First-principles data

Zn3SeTe2 (space group No. 186) | r²SCAN | atomic volume 26.6 Å³/atom
Au2CuSn3 (space group No. 12) | PET-OMAD-S (machine-learned potential) | atomic volume 21.1 Å³/atom
NiPt3Ge2 (space group No. 26) | GGA-PBEsol | atomic volume 14.6 Å³/atom
Cs4K3RbCd8Sb4As4 (space group P1) | GGA-PBEsol | atomic volume 31.7 Å³/atom
HfPtPd2 (space group No. 63) | PET-MAD-S 1.6 (machine-learned potential) | atomic volume 16.0 Å³/atom
K2Sb2STe3 (space group No. 1) | HSE | atomic volume 38.9 Å³/atom
ZnPS3 (space group No. 2) | PET-OMat-S+D3(BJ) (machine-learned potential) | atomic volume 20.6 Å³/atom
Ti3Zn2N (space group No. 213) | r²SCAN | atomic volume 13.2 Å³/atom
AuAl (space group I4/mcm) | EAM (force field) | atomic volume 25.1 Å³/atom
Al4Sb3P (space group P-43m) | SOGGA11 | atomic volume 26.9 Å³/atom
Mn4PSb3 (space group No. 6) | r²SCAN (remark: doubtful: it relaxed to a cell whose proportions differ from the given one's by over 8%) | atomic volume 20.1 Å³/atom
Nb2MoSi (space group No. 131) | r²SCAN | atomic volume 15.8 Å³/atom
Pt3Pd2Cu (space group No. 164) | EAM (force field) | atomic volume 14.2 Å³/atom
Au4Pd3 (space group No. 71) | HSE | atomic volume 16.4 Å³/atom
Ba2MgAl2As4 (space group No. 12) | r²SCAN+rVV10 | atomic volume 25.4 Å³/atom
aluminum(II) oxide (space group No. 139) | rSCAN | atomic volume 12.7 Å³/atom
Rb3KC4O4 (space group No. 38) | GGA-PBEsol | atomic volume 17.6 Å³/atom
Co2PtNiAl2 (space group No. 99) | r²SCAN | atomic volume 12.0 Å³/atom
ZrAuIn (space group No. 186) | GGA-PBEsol | atomic volume 20.4 Å³/atom
TaVFe (space group No. 125) | HSE12 | atomic volume 14.1 Å³/atom
Sc5Ir4Ga (space group P4/mmm) | r²SCAN | atomic volume 17.0 Å³/atom
β-tungsten diphosphide | r²SCAN | atomic volume 14.8 Å³/atom [measured: volume = 14.64 Å³/atom (diffraction)]
Ta2Co5NiAl4 (space group No. 139) | GGA-PBEsol | atomic volume 12.1 Å³/atom
NiPdGe (space group No. 189) | MACE-MPA-0 (machine-learned potential) | atomic volume 13.8 Å³/atom